First-principles data

## Li<sub>2</sub>Al<sub>2</sub>SeS<sub>3</sub> (#5)
optB88-vdW+U results
remark: doubtful
directional harmonic mean hole mass ⟨1/m<sub>h</sub>*⟩⁻¹: 0.749 mₑ

## Ga<sub>3</sub>Al<sub>2</sub>As<sub>3</sub>P<sub>2</sub> (#8), +2.25% shear strain between [001] and [010]
r²SCAN+D3(BJ)-ATM+SOC results
calculated E<sub>g</sub> (direct): 1.693 eV

## Sn<sub>2</sub>Ge<sub>3</sub>S<sub>2</sub>Se<sub>3</sub> (#160), -1.5% uniaxial strain along [0001]
DFT (PBEsol) results
remark: doubtful: it relaxed to a cell whose proportions differ from the given one's by over 8%
average volume per atom: 22.4 Å³/atom

## bismuth sulfide (#167), +1.6% uniaxial strain along [0001]
rSCAN results
average volume per atom: 27.8 Å³/atom
measured: unstrained Bi2S3 (Pnma): volume 25.11 Å³/atom (diffraction)

## Zr2ZnAl (I4/mmm)
TM results
enthalpy of formation: -0.36 eV/atom

## ZnPbP<sub>2</sub> (#122), +3% biaxial strain in the (001) plane
vdW-DF2 results
average volume per atom: 27.7 Å³/atom

## Sn3Si4C3 (R3m), +3% biaxial strain in the (0001) plane, other dimensions held
mBEEF results
remark: doubtful
DOS within ~0.2 eV of E<sub>F</sub>: 0.068 states/eV per atom

## Ba3SrNb2O9 (P-3m1), +2% uniaxial strain along [11-20]
mBEEF results
calculated E<sub>g</sub> (direct): 3.439 eV

## Ba<sub>2</sub>SrAl<sub>2</sub>O<sub>6</sub> (#12)
SevenNet-0 (machine-learned potential) results
remark: without LO-TO splitting
highest-frequency Γ mode without LO–TO splitting: 881 cm-1

## Zn3Sn3SbP5 (Cm)
DFT (PBEsol) results
remark: doubtful: it relaxed to a cell whose proportions differ from the given one's by over 8%
enthalpy of formation: -0.09 eV/atom

## Mg<sub>4</sub>Hg<sub>2</sub>Se<sub>2</sub>TeS<sub>3</sub> (#5)
DFT (PBEsol) results
Debye temperature from elastic constants: 201.3 K
directional harmonic mean hole mass ⟨1/m<sub>h</sub>*⟩⁻¹: 0.388 mₑ

## K4OBrI (I4mm)
DFT (PBEsol) results
CBM effective mass: 0.36 mₑ

## Hg2Zn3S2Te3 (R3m), +1.5% shear strain between [1-100] and [11-20]
Stillinger-Weber (force field) results
strain energy: 0.445 meV atom⁻¹
shear stress τ: 0.355 GPa

## Y<sub>2</sub>Pt<sub>2</sub>In (#71)
DFT (PBEsol) results
wavenumber of the lowest-lying optical phonon at the Brillouin zone centre (negative if imaginary): 69.71 cm-1
electron-phonon mass enhancement parameter λ: 0.467
mean free path of electrons at room temperature: 5.812 nm

## GeBi<sub>2</sub>STe<sub>3</sub> (#160)
r²SCAN+rVV10 results
CBM effective mass: 1.44 mₑ

## Sn4AsIBr4 (Cm)
GW (G0W0 from HSE06) results
calculated bandgap: 1.25 eV

## Rb<sub>2</sub>Cd<sub>2</sub>SSe<sub>2</sub> (#12)
mBEEF results
average volume per atom: 32.3 Å³/atom

## TiAg<sub>2</sub> (#129)
r2SCAN meta-GGA results
phonon-limited basal-plane resistivity at room temperature: 15.49 micro-ohm cm
300 K lattice-scattering resistivity along c: 20.22 micro-ohm cm
electron-phonon mass enhancement parameter λ: 0.616
mean free path of electrons at room temperature: 10.91 nm

## Ta<sub>2</sub>MoN<sub>3</sub> (#155)
PET-MAD-S 1.6 (machine-learned potential) results
average volume per atom: 10.5 Å³/atom

## monoclinic SiSbTe3 (P2_1/m, #11)
SCAN results
calculated bandgap: 0.00 eV
measured: SiSbTe3 (R-3): band gap 0.6 eV (powder, optical absorption edge)

## ZrS2 (P63mc), +3.6% uniaxial strain along [0001]
MS-B86bl results
calculated E<sub>g</sub> (direct): 1.953 eV

## Au2GeS3 (Cc)
GW (G0W0 from r²SCAN) results
calculated E<sub>g</sub> (direct): 0.904 eV

## RbLiZrF<sub>6</sub> (#149)
B3PW91 results
calculated bandgap: 9.57 eV

## LaAuSe2 (C2/m), -3% biaxial strain in the (001) plane
rMS-RPBEl results
strain energy: 9.041 meV atom⁻¹
mean biaxial stress (tension positive): -1.498 GPa

## CsCl-type cesium iodide
HSE06+BSE results
n<sub>BSE</sub>(589 nm): 2.011
measured: refractive index 1.7 (rounded value)

## Ag<sub>2</sub>AlBTe<sub>2</sub>Se<sub>2</sub> (#5)
r2SCAN meta-GGA results
highest Gamma-point phonon wavenumber of the calculated cell: 517.0 cm-1
Ag<sub>2</sub>AlBSe<sub>4</sub>–Ag<sub>2</sub>AlBTe<sub>4</sub> mixing energy (I-4 endmembers as reference): 12.40 meV atom⁻¹

## ZrNi<sub>2</sub>Si<sub>2</sub> (#139)
PET-OMAD-S (machine-learned potential) results
bulk modulus: 167 GPa

## Ag<sub>3</sub>Tl<sub>2</sub>BiO<sub>6</sub> (#12)
mBEEF results
average volume per atom: 17.2 Å³/atom

## Pb2GeSn (P3m1)
HSE06 hybrid DFT results
average volume per atom: 35.0 Å³/atom

## AgAuSn<sub>8</sub> (#21), +1% biaxial strain in the (100) plane
r2SCAN meta-GGA results
lattice parameter a: 6.422 Å
unit-cell edge length b: 12.27 Å
c: 6.577 Å
density ρ: 8.037 g/cm3
mean nearest-neighbor separation: 2.902 Å
minimum distance from Au to its nearest neighbors: 2.894 Å

## SrCuGa (#129), on the lattice of SrRhGa
HSE06 hybrid DFT results
calculated bandgap: 0.00 eV

## MgCdZnO<sub>3</sub> (#160)
HSE06 hybrid DFT results
calculated bandgap: 2.07 eV